{"compound": "Ge1 O4 Zr1", "space_group": "I41/a", "system": "biaxially strained by +1.6% in the (100) plane", "measured": "unstrained Ge1 O4 Zr1 (I41/a): volume = 10.41 Å³/atom (diffraction)", "method": "HSE06", "mean atomic volume [Å³ per atom]": 10.6}
{"compound": "Au8Mn3Cu", "space_group": "C2/m", "method": "HSE06", "mean atomic volume [Å³ per atom]": 16.9}
{"compound": "Hf1 In1 Ti1 Zn1", "space_group": "P4mm", "system": "biaxially strained by +2.4% in the (001) plane", "method": "rev-vdW-DF2", "mean atomic volume [Å³ per atom]": 18.7}
{"compound": "ordered CaSn0.5Ge0.5Cl4", "space_group": "P-1", "method": "LDA", "mean atomic volume [Å³ per atom]": 25.3}